Simulation summary

Cd2ZnS3 (I-4m2)
functional: HSE06@PBE
computed E_gap: 2.26 eV

GaAl4Sb5 (R3m)
functional: PBEsol
heat of formation: -0.12 eV/atom

LaYAl2O6 (I-42m)
functional: r2SCAN
V/N: 10.5 Å3/atom

ordered Hf0.25Zr0.75O2 (P-4m2), -2.4% equibiaxial strain in (001), other strain components zero
functional: HSE06
computed smallest direct gap: 6.005 eV

Li2Fe3TeO8 (P63mc), (0001)-plane biaxial strain: +1.5%
functional: PBEsol
computed E_gap: 0.00 eV

AuCuBr2 (R3m), at 1.5 gigapascals
functional: PBE
V/N: 25.4 Å3/atom

In4NPAs2 (Pm), +2.4% axial strain along [010] at fixed cross-section
functional: PBE
strain energy: 4.130 meV/atom
σ (uniaxial, tension positive): 2.259 GPa

ordered AlP0.5Sb0.5 (P3m1)
functional: vdW-DF-C09
V/N: 25.0 Å3/atom

Fe2CoPt (R3m)
functional: PBE
theoretical density: 11.73 g cm⁻³
nearest-neighbor distance averaged over all atoms: 2.511 Å
cell parameter a: 2.695 Å
unit-cell parameter c: 24.70 Å
average Pt-site bond length (12 nearest neighbors): 2.692 Å

ordered WS1.5Te0.5 (Pmc21), under uniaxial strain of -1.2% in the [100] direction
functional: PBE+D3(BJ)
maximum distance from S to its first-shell neighbors: 2.420 Å
average lateral strain: 0.193 %

WNb2ReS8 (Pmm2)
functional: LDA
electronic DOS in a window of about ±0.4 eV centered on the Fermi energy: 0.272 states/eV per atom

CuAl3 (P4/mmm)
functional: rSCAN
remark: doubtful: it includes the strain energy of another functional's geometry
total-energy difference E − E_P-3m1: -71.18 meV/atom

CaPbF4 (R-3m), +2% equibiaxial strain in (0001), other strain components zero
functional: PBEsol
nearest-neighbor distance averaged over all atoms: 2.415 Å
min. Ca–1NN distance: 2.339 Å
maximum distance from Ca to its first-shell neighbors: 2.466 Å

MnFe2CoNi2 (P2/m), under uniaxial strain of -0.8% in the [010] direction
functional: PBE
maximum distance from Co to its first-shell neighbors: 2.960 Å
average lateral strain: 0.300 %

PtNiSi4 (R-3m)
functional: PBE
V/N: 15.2 Å3/atom

YRu2Si2 (I4/mmm), at 8 GPa
functional: RPBE
electronic DOS in a window of about ±0.2 eV centered on the Fermi energy: 0.526 states/eV per atom

InCu3O2 (Cmme)
functional: MACE-MPA-0 (machine-learned potential)
V/N: 15.8 Å3/atom

KH2PO3Te (Cm)
functional: PBEsol
V/N: 16.3 Å3/atom

SiIn (I-4m2)
functional: PW91
electronic DOS in a window of about ±0.2 eV centered on the Fermi energy: 0.510 states/eV per atom
avg. Fermi velocity vF: 9.963 10⁵ m/s

ordered Ga0.25Al0.75As (Cm)
functional: LDA
computed smallest direct gap: 1.233 eV
observed: Ga0.25Al0.75As (alloy, F-43m): smallest direct gap = 2.42 eV (300 K, Schottky barrier photoresponse)

rock-salt ScN (Fm-3m), +1% biaxial strain in the (001) plane
functional: HSE06
computed E_gap: 0.90 eV
observed: unstrained ScN (Fm-3m): band gap = 0.9 eV

Co2NiIn (I4/mmm)
functional: LDA
remark: doubtful: it includes the strain energy of another functional's geometry
heat of formation: 0.14 eV/atom

Ni11Ge2Te4 (P4mm), at 2 gigapascals
functional: rVV10
cell parameter a: 3.731 Å
unit-cell parameter c: 19.00 Å
theoretical density: 8.172 g cm⁻³
nearest-neighbor distance averaged over all atoms: 2.522 Å
min. Ni–1NN distance: 2.509 Å
maximum distance from Ni to its first-shell neighbors: 2.688 Å

Au2CuCl3 (P-3m1)
functional: PBEsol
V/N: 18.2 Å3/atom

BaSrTi2O6 (Amm2), +1% biaxial strain in the (001) plane
functional: PBEsol
maximum distance from Sr to its first-shell neighbors: 2.892 Å
out-of-plane strain normal to (001): -0.557 %

ZrWTe8 (P422), (110)-plane biaxial strain: +2%
functional: PET-MAD-S 1.6 (machine-learned potential)
strain energy: 5.353 meV/atom
average of the two in-plane principal stresses (tension taken as positive): 1.301 GPa

SrZnSn2O6 (P4/mmm)
functional: LDA
remark: doubtful: the gap is so narrow that the bands may be inverted
average electron effective mass: 0.21 m₀

SrZn2P2 (P-3m1), +4.5% shear deformation between [11-20] and [0001]
functional: PBE
remark: doubtful
average electron effective mass: 0.33 m₀

PbSnP2 (P3m1)
functional: LDA
remark: doubtful: the gap is so narrow that the bands may be inverted
average electron effective mass: 0.31 m₀

Ag (elemental silver) (Fm-3m)
functional: CHGNet 0.3.0 (machine-learned potential)
VRH shear modulus G: 16.84 GPa
Young's modulus (Voigt–Reuss–Hill average): 46.96 GPa
C11: 87.56 GPa
C12: 66.97 GPa
C44: 23.43 GPa
νH: 0.394
observed: shear modulus = 30.3 GPa (293 K, isotropic aggregate), Young's modulus = 81 GPa (fcc, 293 K), C11 = 120 GPa (fcc, single crystal, 298 K), C12 = 93.7 GPa (single crystal, 300 K, adiabatic), C44 = 46.12 GPa (300 K, adiabatic), Poisson's ratio = 0.37 (fcc, 298 K)

Cd3HgS2Se2 (Pm)
functional: PBE
remark: doubtful: the gap is so narrow that the bands may be inverted
average electron effective mass: 0.04 m₀

LaMn2Ge2 (I4/mmm), spins alternating (100) planes
functional: PBE
electronic DOS in a window of about ±0.4 eV centered on the Fermi energy: 0.652 states/eV per atom
largest local spin magnetic moment μ_spin: 3.402 μ_B
observed: LaMn2Ge2 (ThCr2Si2-type tetragonal, I4/mmm): ordered moment = 3.13 μB (for Mn, 28 K, powder neutron diffraction)